First-principles data

Task: estimate the GW (G0W0 from r2SCAN) result for Li8N2Te [I41md].
Answer: computed band-gap energy 3.96 eV

Q: What does r2SCAN give for Ti3MnPd2Al3 [P-62m]?
A: The computed band-gap energy is 0.00 eV.

Task: estimate the r2SCAN result for Mn3Ni12In [#123].
Answer: computed band-gap energy 0.00 eV

Q: What does HSE06 give for Zn2MnAl3S8 [#166]?
A: The computed band-gap energy is 0.00 eV.

Task: estimate the HSE06 result for RaGeN2 [#64].
Answer: computed band-gap energy 3.08 eV

Q: What does HSE06 give for Ba2NiSbO6 [#225]?
A: The computed band-gap energy is 0.00 eV.

Q: What does GW (G0W0 from r2SCAN) give for SrRu2O6 [P63/mcm]?
A: The computed band-gap energy is 1.57 eV.
Experiment gives SrRu2O6 (P-31m) a band gap of 0.4 eV (single crystal, 10 K, Ru L3 RIXS).

Task: estimate the HSE06 result for Y3CuS2 [#71].
Answer: computed band-gap energy 0.00 eV

Task: estimate the HSE06 result for C22H19CuN3O5S [#1].
Answer: computed band-gap energy 3.22 eV

Q: What does GW (G0W0 from r2SCAN) give for MgO2 [Pa-3]?
A: The computed band-gap energy is 8.15 eV.
Measurements on MgO2 (Pa-3) find an optical gap of 4.41 eV (nanostructure, UV-Vis absorption).

Task: estimate the HSE06 result for Rb2CuCl2F4 [#139].
Answer: computed band-gap energy 2.65 eV

Q: What does HSE06 give for Ca3MnO4 [#65]?
A: The computed band-gap energy is 4.43 eV.

Q: What does r2SCAN give for sodium orthotellurate (Na6TeO6) [#148]?
A: The computed band-gap energy is 2.61 eV.

Q: What does HSE06 give for C13H9N3O6S2 [P-1]?
A: The computed band-gap energy is 2.38 eV.

Q: What does HSE06 give for cubic perovskite KUO3?
A: The computed band-gap energy is 3.76 eV.

Task: estimate the HSE06 result for Tl3(HSeO4)(SeO4) [#8].
Answer: computed band-gap energy 4.88 eV